First-principles data

When Ca3GeO (Pnma) is calculated with HSE, the calculated VBM–CBM gap is 0.68 eV. Measurements on Ca3GeO (Imma) find an optical gap of 0.8 eV (from a Tauc plot for a direct gap, at room temperature, by diffuse reflectance, on a pressed powder).